Computed values

crystal; symmetry; case; lab value; functional; remark; result
alpha-WB; -; -; volume 10.27 Å³/atom (diffraction); r²SCAN+rVV10; -; volume 10.3 Å³/atom
CsCl-type AuCs; Pm-3m; -; a = 4.262 Å (diffraction); optB86b-vdW; -; lattice constant a 4.219 Å
Na7Co2O6; C2/c; -; -; AM05; in its own antiferromagnetic order; net magnetic moment 0.00 μB/atom
2-MnP4; P-1; -; -; vdW-DF-cx; -; spin moment of Mn 0.00 μB
CdI2-type CoI2; -; on the r2SCAN+U+rVV10 structure; -; G₀W₀@r²SCAN; -; calculated band gap 2.20 eV
orthorhombic CsGeB3O7; Pna21; -; band gap 5.76 eV; r²SCAN; -; calculated least direct gap 5.48 eV
orthorhombic Zn4Si2O7(OH)2·H2O; Imm2; -; formation enthalpy -3865 kJ/mol for Zn4Si2H4O10 (298.15 K, melt solution calorimetry); rev-vdW-DF2; -; formation energy -1.79 eV/atom
LiSn2As2; R-3m; -; -; LDA; -; volume 22.1 Å³/atom
rock salt CoO; Fm-3m; -; formation enthalpy -239.3 kJ/mol (cubic, 298 K); r²SCAN+D4; -; formation energy -1.11 eV/atom
B1 LiCl; -; on the r2SCAN structure; band gap 9.4 eV (NaCl structure); CAM-B3LYP; -; calculated band gap 10.90 eV
perovskite ZrBaS3; Pnma; -; band gap 1.85 eV (distorted perovskite, ceramic, optical measurement); HSEsol; -; calculated band gap 1.70 eV
tetragonal AlCuTe2; I-42d; -; -; r²SCAN+D3; -; formation energy -0.39 eV/atom
zinc blende GaAs; -; -; band gap 1.4 eV (300 K); SCAN; -; calculated least direct gap 0.71 eV
tetragonal InTlSe2; -; -; volume 27.90 Å³/atom (diffraction); BEEF-vdW; -; volume 30.7 Å³/atom
Ba2ZnWO6; Fm-3m; -; volume 13.37 Å³/atom (diffraction); PBE0; -; volume 13.4 Å³/atom
tetragonal Mg3SrSiN4; I41/a; -; a = 11.495, c = 13.512 Å (293 K, diffraction); HSE; -; "lattice constant a 11.504 Å; lattice constant c 13.521 Å"